Calculations on Ni2HfAs2 (P-3m1) with LDA (remark: doubtful: it includes the strain energy of another functional's geometry) yield an E_f of -0.61 eV/atom.
Calculations on PbMn2O6 (P-31m, trigonal) with SOGGA (remark: not the ground state) yield an E_f of -1.47 eV/atom.
Calculations on ordered SrPdSb0.75As0.25 (Imm2, orthorhombic) with GGA-PBEsol yield an E_f of -0.90 eV/atom.
With RPA@r2SCAN, we obtain for CaCO3 (Imm2) an E_f of -2.38 eV/atom. In the lab, CaCO3 (R-3c) shows a formation enthalpy of -1206.9 kJ/mol (298 K).
With GGA-PBEsol, we obtain for HfTi2O6 (C2, monoclinic) (remark: doubtful: two programs disagree under PBEsol) an E_f of -3.19 eV/atom.
With r²SCAN, we obtain for ScNi (Pm-3m, cubic) an E_f of -0.49 eV/atom. In the lab, it shows a formation enthalpy of -89.3 kJ/mol (give or take 0.024, by direct synthesis calorimetry).
Calculations on La2Ni8AlSi (Immm, orthorhombic) with GGA-PBEsol yield an E_f of -0.51 eV/atom.
With LDA, we obtain for chromium gallium carbide (Cr2GaC) (C2/m, monoclinic) (remark: doubtful: it includes the strain energy of another functional's geometry) an E_f of -0.05 eV/atom.
With AM05, we obtain for Ba5SrSSe3Te2 (Cm) (remark: doubtful: it includes the strain energy of another functional's geometry) an E_f of -1.93 eV/atom.
With HSE, we obtain for RuAu5 (Cmmm) (remark: doubtful: the cell isn't fully relaxed) an E_f of 0.22 eV/atom.
With HSE, we obtain for Ta2ZrGe6 (C222, orthorhombic) an E_f of -0.39 eV/atom.
With r²SCAN, we obtain for ordered In0.4Ga0.2Al0.4As (R3m, rhombohedral) an E_f of -0.47 eV/atom.
Calculations on HfZr2Pd (P4/mmm, tetragonal) with RPA@r2SCAN yield an E_f of -0.36 eV/atom.
With MACE-MPA-0 (machine-learned potential), we obtain for Cs4AuCl3 (Pm-3m, cubic) an E_f of -1.63 eV/atom.
With OFR2, we obtain for Cs2SnH6 (P-3m1, trigonal) an E_f of -0.10 eV/atom.
With SCAN+rVV10, we obtain for RbAgGaF6 (C2, monoclinic) an E_f of -2.38 eV/atom.
With HSE, we obtain for TaTiGe2Si2 (C2, monoclinic) (remark: doubtful: it includes the strain energy of another functional's geometry) an E_f of -0.43 eV/atom.
Calculations on ordered Mg0.25Zn0.75Se0.25Te0.75 (R3m, rhombohedral) with PET-MAD-S 1.6 (machine-learned potential) yield an E_f of -0.80 eV/atom.
With HSE06+D3(BJ), we obtain for NbVS3Te (P3m1, trigonal) an E_f of -1.03 eV/atom.
Calculations on ZnPbP2 (I-42d) with rMS-RPBEl yield an E_f of 0.05 eV/atom.
With GGA-PBEsol, we obtain for ordered Sn0.375Si0.625 (P-43m, cubic) an E_f of 0.13 eV/atom.
Calculations on HfPtCu2 (P4/mmm, tetragonal) with BLYP yield an E_f of -0.37 eV/atom.
Calculations on SnWO5 (Amm2, orthorhombic) with HSE yield an E_f of -1.76 eV/atom.
With LDA, we obtain for Y4Sb2S3 (P-3m1, trigonal) (remark: doubtful: it includes the strain energy of another functional's geometry) an E_f of -1.65 eV/atom.
Calculations on CaCdSi (P4/nmm) with vdW-DF3-opt1 yield an E_f of -0.37 eV/atom.
With rSCAN, we obtain for cubic perovskite BaNbO3 (remark: doubtful: it includes the strain energy of another functional's geometry) an E_f of -3.08 eV/atom.
With HSE, we obtain for SnCSi3 (Cm, monoclinic) an E_f of 0.34 eV/atom.
Calculations on BeCu2GeSe2S2 (C2, monoclinic) with SOGGA yield an E_f of -0.41 eV/atom.
Calculations on SrCaSb (I4/mmm, tetragonal) with BEEF-vdW yield an E_f of -0.93 eV/atom.
Calculations on In5NAs4 (R3m) with GGA-PBEsol yield an E_f of -0.01 eV/atom.
With PET-MAD-S 1.6 (machine-learned potential), we obtain for YFCl2 (C2/c) an E_f of -3.26 eV/atom.
With r2SCAN+rVV10, we obtain for YAuNiGe2 (I-4m2, tetragonal) (remark: doubtful: it includes the strain energy of another functional's geometry) an E_f of -0.59 eV/atom.